Simulation summary

| formula | space group | case | lab value | functional | remark | result |
|---|---|---|---|---|---|---|
| AgScTe2(10-10) surface | P-3m1 | 10.8 Å film | - | HISS+SOC | - | calculated band gap 1.42 eV |
| Ni3PtSr2Ge4 | P-4m2 | - | - | HSE12 | - | density of states within about 0.4 eV of the Fermi level 0.358 states/eV per atom |
| Sn3CdTe4 | P4/mmm | - | - | GGA-PBEsol | - | elastic constant C33 110.6 GPa; elastic constant C44 13.04 GPa; Poisson's ratio (Hill average) 0.294; longitudinal speed of sound in a polycrystal 3.434 km/s; transverse speed of sound in a polycrystal 1.856 km/s; elastic Debye temperature 198.6 K |
| CdPb2SSe2(110) surface | I4mm | 11.9 Å film | - | HSE | - | calculated smallest direct gap 1.834 eV |
| ReOCl4 | I4 | neutral Cl vacancy (V_Cl), 30-atom cell, from the pure elements | - | BEEF-vdW | doubtful: it includes the strain energy of another functional's geometry | defect formation energy 1.52 eV |
| Ir5Ge7 | I4mm | Fe at the Ir position (Fe_Ir) (5-fold site), 1 in 15 | - | r2SCAN-L | doubtful: it includes the strain energy of another functional's geometry | substitution energy 0.94 eV |
| Ta5Co | Cmmm | (010) surface, 6.6 Å film | - | r2SCAN+rVV10 | - | calculated band gap 0.00 eV |
| zinc blende aluminum antimonide | - | Pt at the Al position (Pt_Al), 1 in 27 | - | DFT-LDA | doubtful | net spin moment of the cell 0.000 μB; largest spin moment on one atom 0.000 μB |
| TeO2 | Ima2 | (010) surface, 13.1 Å film | - | r²SCAN | - | surface energy 0.38 J/m² |
| ordered Cd0.8Zn0.2Se0.2Te0.8 | Cm | neutral Cd vacancy (V_Cd) (site 2 of 4), 30-atom cell | - | r²SCAN | - | calculated widest gap near the Fermi level 1.350 eV; calculated gap between filled and empty levels 0.000 eV |
| Co3Rh2(101) surface | I4/mmm | 7.7 Å film | - | GGA-PBEsol | - | net moment 1.22 μB per atom |
| IrIn6 | P4/mmm | - | - | GGA-PBEsol | - | density of states within about 0.4 eV of the Fermi level 0.463 states/eV per atom |
| PdTe4 | Pmna | Se at the Te position (Se_Te) (4-fold site), 1 in 32 | - | rVV10 | - | density of states within about 0.4 eV of the Fermi level 0.549 states/eV per atom |
| Ga12Mg(001) surface | Im-3 | 7.7 Å film | - | GGA-PBEsol | - | mean distance to the nearest neighbour 2.639 Å; distance between the film's outermost nuclei 6.006 Å; shortest distance between two atoms 2.530 Å |
| AlPd2Y3(110) surface | P4/mmm | 7.3 Å film | - | AM05 | - | density of states within about 0.2 eV of the Fermi level 0.629 states/eV per atom |
| alpha-Pd3Nb | - | - | - | PBEsol+DMFT | - | largest lasting moment of a d shell in the paramagnet 0.176 μB; largest instantaneous moment of a d shell 1.772 μB |
| C15b-type InCu4Yb | - | - | a = 7.158 Å (powder XRD) | r²SCAN | - | lattice constant a 7.154 Å |
| Al6Cu | C2/m | - | - | PET-OMAD-S (machine-learned potential) | - | volume 15.4 Å³ per atom |
| MoAl2O6(001) surface | P42/mnm | 4.3 Å film | - | WC | - | ionization potential 5.68 eV |
| SnMn2ZnO6 | R3 | Se at the O position (Se_O) (3-fold site), 1 in 24 | - | DFT-LDA | - | net spin moment of the cell 32 μB; largest spin moment on one atom 4.136 μB |
| Ga2AlFe9 | P-3m1 | - | - | mBEEF | - | calculated band gap 0.00 eV |
| SnS2 | I-42d | (110) surface, 10.1 Å film | bulk SnS2 (CdI2 type (C6), P-3m1): smallest direct gap = 2.88 eV (direct transition, optical absorption) | r²SCAN | - | calculated smallest direct gap 1.978 eV |
| Mg3Au | P63cm | In substituting for Au, 1 in 6 | - | PET-OMat-S (machine-learned potential) | - | substitution energy 1.43 eV |
| SnSi5CGe5 | Pmm2 | neutral Si vacancy (site 1 of 5), 48-atom cell | - | DFT-LDA | - | density of states within about 0.4 eV of the Fermi level 0.216 states/eV per atom |
| RuLaBa2O6 | R-3 | Lu at the Ba position (Lu_Ba), 1 in 6 | - | PET-OMat-S (machine-learned potential) | not the ground state | substitution energy -1.28 eV |
| Zn5Pd | P-62m | neutral Pd vacancy (V_Pd), 36-atom cell | - | HISS | - | density of states within about 0.4 eV of the Fermi level 0.213 states/eV per atom |
| Al2Hf8C3N3 | P-3m1 | As at the N position (As_N) (site 2 of 2), 1 in 9 | - | GGA-PBEsol | - | substitution energy 4.33 eV |
| Au4La3Sr | P4/mmm | neutral La vacancy (V_La) (site 1 of 3), 32-atom cell | - | BEEF-vdW | - | density of states within about 0.4 eV of the Fermi level 0.876 states/eV per atom |
| Sn2AuNi2Sb2 | R-3m | - | - | r²SCAN | - | lattice constant a 4.303 Å; lattice constant c 26.51 Å; density 9.318 g/cm³; mean distance to the nearest neighbour 2.670 Å; shortest distance between two atoms 2.592 Å |
| WCs2OCl5 | I4mm | - | - | r²SCAN | - | density 3.980 g/cm³; mean distance to the nearest neighbour 2.525 Å; lattice constant a 7.137 Å; lattice constant c 10.53 Å; mean distance from Cl to its nearest neighbour 2.427 Å |
| zeta′-SnAu5 | - | Bi at the Sn position (Bi_Sn), 1 in 4 | - | OFR2 | - | density of states within about 0.4 eV of the Fermi level 0.301 states/eV per atom |
| G-phase Al16Co7Ti6 | - | Sc at the Ti position (Sc_Ti), 1 in 6 | - | GGA-PBEsol | - | substitution energy -0.07 eV |